HSE06 hybrid DFT gives Ca6La3Al2GaN3 [C2/m] a formation energy of -0.67 eV atom⁻¹.
r2SCAN meta-GGA predicts that a BaCrO4(001) slab [Cmcm] (11.9 Å thick film) has a calculated minimum vertical band gap of 2.631 eV. Measurements on bulk BaCrO4 (Pnma) find a band gap of 2.63 eV (powder, UV-visible diffuse reflectance).
optB88-vdW gives BaO6Cl2 [Fdd2] a calculated largest spacing between adjacent energy levels near the Fermi level of 5.596 eV and a calculated energy gap between occupied and unoccupied states of 5.596 eV.
HSEsol predicts that a (001) surface slab of Au5Ag6Ga (~12 Å thick ({110} of the parent tetragonal lattice), outermost Ag replaced by In) has a calculated band gap E_g of 0.00 eV.